Simulation summary

## O3-lithium cobalt oxide, uniaxially strained by +1.5% along [0001]
GW (G0W0 from PBEsol) results
calculated VBM–CBM gap: 1.83 eV

## GeSi2 [I-4m2], +1% uniaxial strain along [001]
PET-OMAD-S (machine-learned potential) results
remark: without LO-TO splitting
maximum zone-center phonon frequency (no LO-TO splitting): 471 cm-1

## GeSiC₂ [No. 156]
MACE-MPA-0 (machine-learned potential) results
elastic modulus C44: 101.4 GPa

## Mg₃Sb [No. 221]
r²SCAN results
density of electronic states g(E) within roughly 0.2 eV on either side of the Fermi level: 0.382 states/eV per atom
isotropic shear modulus μ (Hill approximation): 21.37 GPa
Young's modulus (Voigt–Reuss–Hill average): 55.61 GPa
elastic modulus C11: 72.10 GPa
elastic modulus C12: 33.98 GPa
elastic modulus C44: 23.06 GPa

## BaCaHf2O6 [Pm]
SevenNet-l3i5 (machine-learned potential) results
E_f: -3.33 eV atom⁻¹

## AlGaO₃ [No. 148]
MACE-MPA-0 (machine-learned potential) results
average volume per atom: 9.3 Å^3/atom

## TiO2 [Fd-3m], -2.4% biaxial strain in the (001) plane
PBEsol results
remark: without LO-TO splitting
maximum zone-center phonon frequency (no LO-TO splitting): 1005 cm-1
observed: unstrained TiO2 (rutile, P42/mnm): highest zone-centre phonon = 826 cm⁻¹ (Raman-active B2g mode)

## HfNb [No. 166]
PBE results
E_f: 0.22 eV atom⁻¹

## beta-Si3N4 [P63/m]
PBE results
average volume per atom: 10.6 Å^3/atom
observed: volume = 10.40 Å³/atom (295 K, diffraction)

## YCrB₃C [No. 55]
PBE results
average volume per atom: 9.3 Å^3/atom

## barium manganite [No. 186], (0001) biaxial strain, ε_∥ = +1.5%, ε_⊥ = 0
PBEsol results
maximum atom-resolved spin moment: 2.697 μ_B
E(ε) − E(0): 3.051 meV atom⁻¹
average in-plane stress (tensile positive): 2.742 GPa
observed: unstrained BaMnO3 (hexagonal, P63/mmc): ordered moment = 3 μB (for Mn, 1.8 K)

## ScAuO₂ [No. 166], P = 10 GPa
r²SCAN results
elastic modulus C33: 466.4 GPa
elastic modulus C44: 8.71 GPa
polycrystalline Poisson's ratio ν (Hill average): 0.407

## Cs₄SnTeS₃ [No. 9]
r²SCAN results
remark: doubtful: it includes the strain energy of another functional's geometry
relative energy E_rel (reference: R3m ordering): -8.888 meV atom⁻¹

## AuCu3-type YSn₃
rSCAN results
average electron speed at the Fermi level: 7.553 10⁵ m/s

## Fe₃NiSb₄ [No. 10]
PBEsol results
remark: doubtful
net magnetic moment μ: 0.20 μB per atom

## Ca2Co2O5 [Pbam]
PBEsol results
E_f: -1.89 eV atom⁻¹